| Crystal | Space group | Case | Theory | Remark | Result | experimental value |
|---|---|---|---|---|---|---|
| orthorhombic SrPbO3 | Pnma, No. 62 | - | r²SCAN | - | mean atomic volume 14.8 Å³ per atom | volume 14.54 Å³/atom (diffraction) |
| BaLa2ZnO5 | I4/mcm, No. 140 | - | revPBE+D3 | - | electronic dielectric constant 4.80 | - |
| Ti5Ge3 | P6_3/mcm, No. 193 | - | HSEsol | - | formation enthalpy -0.81 eV per atom | formation enthalpy -558.4 kJ/mol (powder, 298 K, Knudsen effusion mass spectrometry) |
| rock salt TiN | - | - | HSE06+D3 | - | transverse optical phonon frequency at the Γ point 588 cm⁻¹ | - |
| Fe2TiO4 | Imma, No. 74 | - | vdW-DF2 | - | formation enthalpy -2.15 eV per atom | Fe2TiO4 (Fd-3m): formation enthalpy -1515 kJ/mol, or -2.2435 eV/atom (298 K) |
| K2Au2SnS4 | P-1, No. 2 | - | r²SCAN | - | mean atomic volume 27.5 Å³ per atom | volume 26.85 Å³/atom (diffraction) |
| heazlewoodite (Ni3S2) | - | - | PBE+U | - | mean atomic volume 16.1 Å³ per atom | volume 13.60 Å³/atom (diffraction) |
| Na2In2SiS6 | Cc, No. 9 | at the r2SCAN geometry | DD-r2SCANH with spin-orbit coupling | - | computed direct gap Eg^dir 4.36 eV | band gap 3.27 eV (monoclinic) |
| LaSbS2Br2 | P21/c | - | r2SCANh | - | mean atomic volume 29.7 Å³ per atom | volume 28.48 Å³/atom (diffraction) |
| KNO3 phase II | - | - | r2SCAN+rVV10 | - | static relative permittivity 4.0 | static permittivity 5 (293 K) |
| kieserite-type FeSO4·H2O | - | - | rVV10 | - | spin moment per Fe atom 3.33 μ_B | - |
| LuMnO3 | P63cm | - | BLYP | - | formation enthalpy -2.79 eV per atom | - |
| EuF2 | Fm-3m | - | PBE0 | - | mean atomic volume 16.7 Å³ per atom | volume 16.23 Å³/atom (diffraction) |
| Eu3In2P4 | Pnnm, No. 58 | - | PBE+D3 | - | magnetization M 2.32 μ_B/atom | - |
| orthorhombic Ta3N5 | - | - | optB86b-vdW | - | formation enthalpy -1.20 eV per atom | formation enthalpy -849.8 kJ/mol (powder, high-temperature oxide melt drop solution calorimetry) |
| wurtzite GaN | - | - | optB86b-vdW | - | mean atomic volume 11.6 Å³ per atom | volume 11.52 Å³/atom (diffraction) |
| cubic SiP2O7 | Pa-3, No. 205 | - | r2SCAN+D4 | the highest of several | ωLO(Γ) 1353 cm⁻¹ | - |
| cubic TlMnCl3 | - | - | r2SCANh | in its own antiferromagnetic order | magnetization M 0.00 μ_B/atom | - |
| β-Ga2O3 | C2/m | - | PBE | - | unit-cell parameter a 12.464 angstrom; cell length b 3.087 angstrom; unit cell dimension c 5.882 angstrom; unit cell parameter beta 103.69 deg | a = 4.982, c = 13.433 Å (298 K, on the paper's own axes) |
| bromargyrite (AgBr) | - | - | BLYP | - | mean atomic volume 27.1 Å³ per atom | volume 24.07 Å³/atom (diffraction) |
| GdScS3 | Pnma, No. 62 | at the r2SCAN geometry | CAM-B3LYP | - | computed band gap 5.57 eV | band gap 2.1 eV (optical band gap) |
| barite (BaSO4) | - | - | HSEsol | - | unit-cell parameter a 8.807 angstrom; cell length b 5.411 angstrom; unit cell dimension c 7.105 angstrom | a = 8.886, b = 5.455, c = 7.16 Å (single crystal, 300 K, single-crystal X-ray diffraction, on the paper's own axes) |
| brownmillerite-type Ca2Fe2O5 | - | - | rVV10 | - | unit-cell parameter a 5.496 angstrom; cell length b 14.824 angstrom; unit cell dimension c 5.570 angstrom | a = 5.425, b = 14.769, c = 5.598 Å (diffraction, on the paper's own axes) |
| ScAg2 | I4/mmm, No. 139 | - | PET-OMat (a learned potential that was trained on PBE), at its own relaxed structure and not DFT's | - | formation enthalpy -0.31 eV per atom | - |